{"compound": "Cu2Mn6CO", "space_group": "P4/mmm, tetragonal", "method": "DFT-LDA", "net spin moment [Bohr magnetons per atom]": 1.7}
{"compound": "NbMoCN", "space_group": "C2", "system": "-3% biaxial strain in the (001) plane", "method": "DFT-LDA", "density of states within about 0.2 eV of the Fermi energy [states/eV per atom]": 0.173}
{"compound": "VYO2Se2", "space_group": "P-4m2, tetragonal", "method": "PBE+rVV10L+U", "remark": "doubtful: it relaxed to a cell whose proportions differ from the given one's by over 8%", "mean atomic volume [Å³ per atom]": 20}
{"compound": "ordered Cd0.5Zn0.5S", "space_group": "P-4m2, tetragonal", "system": "keeping the CdZnSe2 lattice", "method": "GGA-PBE", "average electron effective mass [m₀]": 0.11}
{"compound": "Na3NbO8", "space_group": "I-42m", "system": "-2% biaxial strain in the (001) plane", "method": "GGA-PBEsol", "calculated E_g (direct) [eV]": 2.584}
{"compound": "ordered Cd0.5Zn0.5ClBr", "space_group": "Cm, monoclinic", "system": "under biaxial strain of +2% in the (100) plane", "method": "r2SCAN+D3(BJ)", "largest Zn–ligand distance in the first coordination shell [Å]": 2.652, "strain perpendicular to the (100) plane [%]": -1.496}
{"compound": "cubic perovskite barium titanate", "method": "MS2", "remark": "doubtful", "m_h* (harmonic average over directions) [m₀]": 1.163}
{"compound": "WMo2S4TeSe", "system": "sheet, -1.5% biaxial strain in its plane", "method": "GGA-PBE", "remark": "doubtful", "IP [eV]": 5.1}
{"compound": "zirconium tungsten titanium selenide (Zr2WTiSe8)", "system": "nanosheet", "method": "rSCAN", "work function Φ [eV]": 5.3}
{"compound": "rocksalt sodium bromide", "method": "GGA-PBE", "average electron effective mass [m₀]": 0.32}
{"compound": "Al3In3PAs5", "space_group": "P3m1, trigonal", "method": "LAK", "calculated E_g (direct) [eV]": 1.393}
{"compound": "WMoP2Br2", "space_group": "P-6m2", "method": "PBE+D3(BJ)", "density of states within about 0.2 eV of the Fermi energy [states/eV per atom]": 0.918}
{"compound": "intermetallic RuNiCo3", "space_group": "I4mm, tetragonal", "method": "GGA-PBE", "remark": "doubtful", "net spin moment [Bohr magnetons per atom]": 1.3}
{"compound": "lead bismuth vanadium oxide (Pb2BiVO6)", "space_group": "P4/mmm, tetragonal", "system": "pressurized to 3 GPa", "observed": "Pb2BiVO6 (Pc) at ambient pressure: volume 16.36 Å³/atom (diffraction)", "method": "GGA-PBEsol", "remark": "not the ground state", "mean atomic volume [Å³ per atom]": 14}
{"compound": "NbPb2C2Sn", "space_group": "Imm2, orthorhombic", "system": "pressurized to 3 GPa", "method": "r²SCAN", "calculated E_gap [eV]": 0.0}
{"compound": "tantalum vanadium sulfide (Ta3VS10)", "space_group": "P4mm, tetragonal", "method": "PET-OMat-S (machine-learned potential)", "heat of formation [eV atom⁻¹]": -0.4}
{"compound": "intermetallic ZrAl", "space_group": "R-3m, rhombohedral", "system": "keeping the TiAl lattice", "method": "GGA-PBE", "density of states within about 0.2 eV of the Fermi energy [states/eV per atom]": 0.815, "⟨v_F⟩ [10⁵ m/s]": 5.037}
{"compound": "Al2NP", "space_group": "P3m1", "system": "+2% biaxial strain in the (0001) plane", "method": "PET-OMat-S (machine-learned potential)", "strain energy [meV atom⁻¹]": 7.429, "average in-plane normal stress (+ tensile, − compressive) [GPa]": 3.822}
{"compound": "ordered ZrSn0.5Si0.5O4", "space_group": "Pmmm, orthorhombic", "system": "keeping the Ge2SnSiO8 lattice", "method": "GGA-PBEsol", "frequency of the lowest Γ-point optical mode (negative values denote imaginary frequencies) [cm-1]": -206.1, "direction-averaged optical dielectric constant": 4.430, "direction-averaged n(0)": 2.105}
{"compound": "YB6", "space_group": "Pm-3m", "observed": "bulk modulus 165.9 GPa (cubic CaB6-type, 300 K, synchrotron X-ray diffraction in diamond anvil cell)", "method": "r2SCAN+rVV10", "bulk modulus [GPa]": 181}
{"compound": "cadmium gallate spinel", "observed": "band gap 3.5 eV (powder, diffuse reflectance)", "method": "HSE06@PBE", "calculated E_gap [eV]": 3.3}
{"compound": "intermetallic CeAg2Ga2", "space_group": "I4/mmm, tetragonal", "method": "GGA-PBEsol", "density ρ [g/cm3]": 8.404, "⟨d_NN⟩ [Å]": 2.649, "cell parameter a [Å]": 4.301, "lattice parameter c [Å]": 10.58, "⟨d⟩ from the Ag site to its 4 NNs [Å]": 2.592}
{"compound": "Pt3NiSe4", "space_group": "R3m", "method": "rev-vdW-DF2", "heat of formation [eV atom⁻¹]": -0.2}
{"compound": "rutile germanium dioxide", "space_group": "P42/mnm, tetragonal", "observed": "density 6.239 g/cm³ (α, tetragonal, 293 K), a = 4.396 Å (298 K, X-ray powder diffraction)", "method": "GGA-PBE", "density ρ [g/cm3]": 5.938, "⟨d_NN⟩ [Å]": 1.901, "cell parameter a [Å]": 4.486, "lattice parameter c [Å]": 2.908, "⟨d⟩ from the Ge site to its 6 NNs [Å]": 1.916}
{"compound": "Ga3O4", "space_group": "Imma", "system": "on the lattice of Al3O4", "method": "GGA-PBE", "density of states within about 0.4 eV of the Fermi energy [states/eV per atom]": 0.167}
{"compound": "MnPtAgAl", "space_group": "F-43m", "method": "DFT-LDA", "net spin moment [Bohr magnetons per atom]": 0.9}
{"compound": "SbSe3", "space_group": "P4/mmm, tetragonal", "system": "under +3.6% shear between [001] and [100]", "method": "GGA-PBEsol", "density of states within about 0.2 eV of the Fermi energy [states/eV per atom]": 0.560, "strain energy [meV atom⁻¹]": 0.931, "shear stress [GPa]": 0.356}
{"compound": "CaHgF4", "space_group": "Cmmm", "method": "PBE+D3(BJ)", "average electron effective mass [m₀]": 0.60}
{"compound": "intermetallic La3In", "space_group": "P63/mmc, hexagonal", "method": "GGA-PBE", "density of states within about 0.2 eV of the Fermi energy [states/eV per atom]": 1.297}
{"compound": "IrWO5", "space_group": "Amm2", "system": "+1% uniaxial strain along [010]", "method": "GGA-PBEsol", "mean atomic volume [Å³ per atom]": 13}
{"compound": "niobium tin sulfide (NbSn2S6)", "space_group": "P-3m1, trigonal", "system": "pressurized to 4 GPa", "method": "rVV10", "cell parameter a [Å]": 3.583, "lattice parameter c [Å]": 16.65, "density ρ [g/cm3]": 4.689, "⟨d_NN⟩ [Å]": 2.556, "shortest Nb nearest-neighbour distance [Å]": 2.529, "largest Nb–ligand distance in the first coordination shell [Å]": 2.529}
{"compound": "titanium niobium oxide (TiNbO4)", "space_group": "P21, monoclinic", "method": "MACE-MPA-0 (machine-learned potential)", "remark": "without LO-TO splitting", "maximum zone-center phonon frequency (no LO-TO splitting) [cm-1]": 546}